First-principles data

| Compound | Space group | Case | Method | Result | experiment |
|---|---|---|---|---|---|
| GaInN2 | Cm, No. 8 | - | vdW-DF3-opt2 | calculated largest E_g near the Fermi energy 0.361 eV; calculated energy gap between occupied and unoccupied states 0.361 eV | In0.5Ga0.5N (alloy, wurtzite, P63mc): band gap = 1.75 eV (film, 295 K, optical absorption) |
| Zn7CdO8 | Pmm2, No. 25 | N_O (site 1 of 5), 1/16 substitution | DFT-PBEsol | calculated energy gap between occupied and unoccupied states 0.000 eV | - |
| Al3GaInP5 | Cm, No. 8 | neutral In_i, relative to the pure elements, supercell of 30 atoms | DFT-PBEsol | E_f 3.99 eV | - |
| YAgS2 | P2/m | - | SevenNet-0 (machine-learned potential) | lowest optical-branch frequency at the BZ center (negative for an imaginary mode) 28.55 1/cm | - |